First-principles data

Within hybrid DFT (HSE06), La2NaSb3O11 (Pn-3) is found to have a calculated band gap of 2.7 eV. Within DFT (r2SCAN), Al2TeO6 (Pnma) is found to have a bulk modulus of 198 GPa. Zr6GeTa2O18 (C2/c) was studied in DFT (r2SCAN), where its mean surface energy of the equilibrium shape equals 0.54 J/m², its share of the equilibrium shape on its main form of face equals 68 %, its flatness of the equilibrium shape equals 4.31, its elongation of the equilibrium shape equals 1.09, its sphericity of the equilibrium shape equals 0.63 and its formation energy of a 5 nm particle equals -3.295 eV per atom. Within the study of adsorption in HSE06+D4 (starting from r²SCAN's structures), the (001) face of β-VO5P (Pnma) is found to have an adsorption energy of H2O by HSE06+D4 of -1.06 eV, an adsorption energy of NH3 by HSE06+D4 of -1.46 eV and an adsorption energy of H2O less that of NH3 by HSE06+D4 of 0.39 eV. Within DFT (r2SCAN), the (110) face of Al2Ti6O (Fm-3m) is found to have a work function of 3.5 eV. La3K2As3 (P63/mcm) (NSP calculation) was studied in r²SCAN+rVV10, where its calculated band gap equals 0.0 eV. The (061) face of BiPb (Cmcm) was studied in optB86b-vdW, where its surface energy equals 0.5 J/m2. chalcopyrite InCuTe2 was studied in DFT (r2SCAN), where its bulk modulus equals 49 GPa. When InCuTe2 (I-42d) is measured, the bulk modulus is 36 GPa. W3Al2Si4 (C2) was studied in DFT (r2SCAN), where its shear modulus equals 155 GPa and its Young's modulus equals 376 GPa. Within DFT (r2SCAN), NbIr (P4/mmm) is found to have a shear modulus of 110 GPa and a Young's modulus of 291 GPa. As measured, it has a Young's modulus of 268 GPa (L1_0). Within DFT (r2SCAN), the (114) face of Al4Ga7AgTi4 (Pmmm) is found to have a surface energy of 1.4 J/m2. AlScN2 (P3m1) was studied in hybrid DFT (HSE06), where its calculated least direct gap equals 4.59 eV. ScKO2 (Pna21) was studied in DFT (r2SCAN), where its volume equals 18 Å³/atom. BaAg8S5 (P21/m) was studied in r²SCAN+rVV10, where its volume equals 20 Å³/atom. When BaAg8S5 (P21/m) is measured, the volume is 20.58 Å³/atom (diffraction). Th3P4-type Hf3N4 was studied in hybrid DFT (HSE06), where its volume equals 11 Å³/atom. Measurements on it find a volume of 10.75 Å³/atom (diffraction). Within r²SCAN+rVV10, BiTiZr (I4/mmm) is found to have a magnetic moment of 0.0 μB/atom.